Calculated properties

With r2SCAN+rVV10, we obtain for SrPbCo4C4 (I422) a calculated band gap of 0.0 eV.
Calculations on double perovskite Ba2MgO6U with HSE06+BSE (remark: doubtful) yield a binding energy of the lowest direct exciton of 1.605 eV.
Calculations on LiZn2GaO4 (I-42m) with DFT (PBEsol) yield a volume of 11 Å³ per atom.
Calculations on AlBr6Sc (Fm-3m) (keeping the ScGaBr6 lattice) with DD-r2SCANH yield a calculated band gap of 3.3 eV.
With hybrid DFT (HSE06), we obtain for Al4IrRh3 (P4/mmm) (under biaxial strain of +1% in the (110) plane) a volume of 13 Å³ per atom.
With DFT (PBEsol), we obtain for Mg3S5SeZn3 (P1) (-2.4% uniaxial strain parallel to [100]) a mean electron effective mass of 0.20 electron masses.
With DFT (PBEsol), we obtain for Ta2WSi2C5 (P3m1) a density of states within about 0.4 eV of the Fermi level of 0.386 states/eV per atom.
With DFT (PBEsol), we obtain for PtCuGaIn (F-43m) a lowest optical phonon at the zone centre (negative if imaginary) of 78.12 cm⁻¹.
With SG4, we obtain for Bi3Sb2Se (Immm) a density of states within about 0.2 eV of the Fermi level of 0.452 states/eV per atom.
With hybrid DFT (HSE06), we obtain for F4Nb3O8Sb (Pmm2) a calculated smallest direct gap of 3.544 eV.
Calculations on CsNa2TaSe3O (Cm) (at 3 GPa) with GW (G0W0 from HSE06) yield a calculated smallest direct gap of 4.723 eV.
With DFT-LDA, we obtain for PdZn8 (I4/mmm) (remark: doubtful: it includes the strain energy of another functional's geometry) a formation energy of -0.1 eV per atom.
With MACE-MPA-0 (machine-learned potential), we obtain for Sr4ZnCdPb4O2S12 (P-4) a bulk modulus of 35 GPa.
With DFT (r2SCAN), we obtain for C8CrTa4WZr2 (P-1) (under biaxial strain of +3% in the (001) plane) a longest distance from Ta to its first shell of neighbours of 2.332 Å and a strain normal to the (001) plane of -1.612 %.
Calculations on cubic GeTe (Fm-3m) (at 2 gigapascals) with rev-vdW-DF2 yield a calculated smallest direct gap of 0.218 eV.
Calculations on PTa (Cmcm) (under biaxial strain of +2% in the (001) plane) with v2-sregTM yield a reflectance at 589 nm of 48.94 %, a refractive index at 589 nm of 3.493, an extinction coefficient at 589 nm of 2.679, a refractive index at 193 nm of 2.259 and an extinction coefficient at 193 nm of 2.630.
Calculations on Fe4Co5 (I4/mmm) with optB88-vdW (remark: doubtful: it includes the strain energy of another functional's geometry) yield a formation energy of 0.0 eV per atom.
With DFT (r2SCAN), we obtain for La4PPdS2 (P2/m) a density of 5.855 g/cm³, a mean distance to the nearest neighbour of 2.975 Å, a lattice constant a of 7.329 Å, a lattice constant b of 4.207 Å, a lattice constant c of 7.353 Å and a β of the conventional cell of 108.7 °.
Calculations on CsZn4P3 (R-3m) with DFT (r2SCAN) yield a formation energy of -0.4 eV per atom.
With mTASK, we obtain for Cr3C2 (Cmcm) (+3% biaxial strain in the (001) plane) a density of states within about 0.2 eV of the Fermi level of 0.683 states/eV per atom.
With rVV10, we obtain for CoRh5 (P-3m1) (under biaxial strain of -0.5% in the (0001) plane) a density of states within about 0.2 eV of the Fermi level of 1.410 states/eV per atom, a spin polarisation near the Fermi level of -7.68 %, a largest spin moment on one atom of 1.786 μB, an orbital moment of the most magnetic element of 0.107 μB, an energy relative to the unstrained cell of 1.149 meV/atom and a mean in-plane stress, positive in tension of -2.689 GPa.
Calculations on ClLaSe (Pmmn) with r2SCAN+D3(BJ) (remark: doubtful: two programs disagree under rev-vdW-DF2) yield a calculated band gap of 2.7 eV.
Calculations on Al2BaHfO6 (P4/mmm) with LAK yield a hole mass (harmonic mean over directions) of 2.107 m_e.
With GAM, we obtain for AlCr5GaMo (Pmm2) (under biaxial strain of -2.4% in the (001) plane) a density of states within about 0.2 eV of the Fermi level of 0.677 states/eV per atom.
Calculations on Se (C2/c) (at 4 gigapascals) with rev-vdW-DF2 yield a volume of 24 Å³ per atom. In experiments on Se (P21/c) at ambient pressure, the volume is 30.28 Å³/atom (diffraction).
Calculations on B2Fe3U (P6/mmm) (under biaxial strain of +1.5% in the (0001) plane) with DFT (r2SCAN) yield a lattice constant a of 5.147 Å, a lattice constant c of 2.782 Å, a density of 11.11 g/cm³, a mean distance to the nearest neighbour of 2.160 Å, a shortest distance from B to its first shell of neighbours of 2.035 Å and a longest distance from B to its first shell of neighbours of 2.035 Å. When unstrained B2Fe3U (P6/mmm) is measured, a = 5.049, c = 3 Å (X-ray diffraction).
With DFT (PBEsol), we obtain for Cr10MnW (P-1) an elastic Debye temperature of 556.6 K.
Calculations on HgP2Rb4 (R-3m) (keeping the K4HgP2 lattice) with B3LYP yield a calculated smallest direct gap of 2.268 eV.
Calculations on V3Fe2 (C2/m) with MACE-MPA-0 (machine-learned potential) yield an elastic Debye temperature of 447.4 K.
With PET-OMAD-S (machine-learned potential), we obtain for N3PZn2 (Cmc21) (under biaxial strain of +2% in the (001) plane) a volume of 11 Å³ per atom.
With optB88-vdW, we obtain for Mo6PdRh (Pm-3) a formation energy of 0.0 eV per atom.
Calculations on CuHgInTe3 (Cm) with DFT (r2SCAN) yield a shear modulus (Hill average) of 18.41 GPa, a Young's modulus (Hill average) of 48.63 GPa, a Poisson's ratio (Hill average) of 0.321, a longitudinal speed of sound in a polycrystal of 3.253 km/s, a transverse speed of sound in a polycrystal of 1.671 km/s and an elastic Debye temperature of 175.5 K.